Calculated properties

According to DFT-r2SCAN, As5AlN3P3 [P3m1] has a mean atomic volume of 20.5 Å³ per atom.

At the DFT-r2SCAN level, Bi2Si2O7 [C2/m] (at 6 GPa) shows a mean atomic volume of 12.9 Å³ per atom.

According to PET-OMAD-S (machine-learned potential), Pb3Ge4 [R-3m] has a mean atomic volume of 30.4 Å³ per atom.

At the vdW-DF2 level, lonsdaleite-type Sn shows a mean atomic volume of 40.5 Å³ per atom. Experiment gives Sn (I41/amd) a volume of 27.05 Å³/atom (diffraction).

According to MACE-MPA-0 (machine-learned potential), B3GaN4 [P3m1] has a mean atomic volume of 7.1 Å³ per atom.

According to PET-MAD-S 1.6 (machine-learned potential), ordered In0.5Ga0.5N [R-3m] has a mean atomic volume of 11.0 Å³ per atom.

At the r2SCAN+D4 level, LiHS [Ama2] shows a mean atomic volume of 15.5 Å³ per atom. As measured, LiHS (Ama2) has a volume of 15.90 Å³/atom (diffraction).

At the r2SCAN+SOC level, Ru3Zn2Si [P2/m] shows a mean atomic volume of 13.0 Å³ per atom.